First-principles data

Task: estimate the DFT (LDA) result for SrAgSBr in P4/nmm.
Answer: calculated energy band gap 0.78 eV

Q: What does HISS give for intermetallic AgCuNiSn(10-10) in R-3m, #166 (6.3 Å film)?
A: The calculated energy band gap is 0.00 eV.

Task: estimate the r2SCAN+D3(BJ) result for hcp Ag.
Answer: calculated energy band gap 0.00 eV
When Ag (Fm-3m) is measured, the band gap is 0 eV (a metal, no gap).

Task: estimate the DFT-PBEsol result for the (10-10) surface of Al3AsSb2 in P63mc (3.7 Å film).
Answer: calculated energy band gap 1.45 eV

Q: What does DFT-HSE06 give for the (100) surface of Sc4Ru3Fe in I4/mmm (11.2 Å film)?
A: The calculated energy band gap is 0.00 eV.

Q: What does HSE03 give for the (100) surface of CrPd8 in I4/mmm (8.2 Å film) (remark: not the ground state)?
A: The calculated energy band gap is 0.00 eV.

Q: What does DFT-HSE06 give for Ge2SeSn2Te3 in P-1, #2?
A: The calculated energy band gap is 0.41 eV.

Task: estimate the HSE06+D3(BJ) result for AtNTh in P4/nmm, #129.
Answer: calculated energy band gap 3.55 eV

Task: estimate the HISS result for the (100) surface of NbNi2Si2 (niobium nickel silicide) in I4/mmm, #139 (7.2 Å film).
Answer: calculated energy band gap 0.00 eV

Q: What does DFT-HSE06 give for intermetallic Fe2Al(0001) in P-3m1, #164 (10.2 Å film)?
A: The calculated energy band gap is 0.00 eV.

Q: What does DFT-r2SCAN give for intermetallic Co3Ni2(10-11) in R-3m, #166 (8.5 Å film)?
A: The calculated energy band gap is 0.00 eV.

Task: estimate the DFT-PBEsol result for a (101) film of W2Cr (about 12 Å thick ({310} on the underlying cubic axes)).
Answer: calculated energy band gap 0.00 eV

Q: What does DFT-HSE06 give for the (100) surface of Ca2MgO3 (calcium magnesium oxide) in Immm, #71 (9.7 Å film)?
A: The calculated energy band gap is 3.24 eV.

Task: estimate the r2SCAN+D3(BJ) result for SrMg2I6 (strontium magnesium iodide) in C2/m, #12.
Answer: calculated energy band gap 3.93 eV

Q: What does DFT (LDA) give for NaLiMnI4 in I-4?
A: The calculated energy band gap is 1.89 eV.

Q: What does DFT-HSE06 give for Ca5LaN4 in C2/m?
A: The calculated energy band gap is 0.00 eV.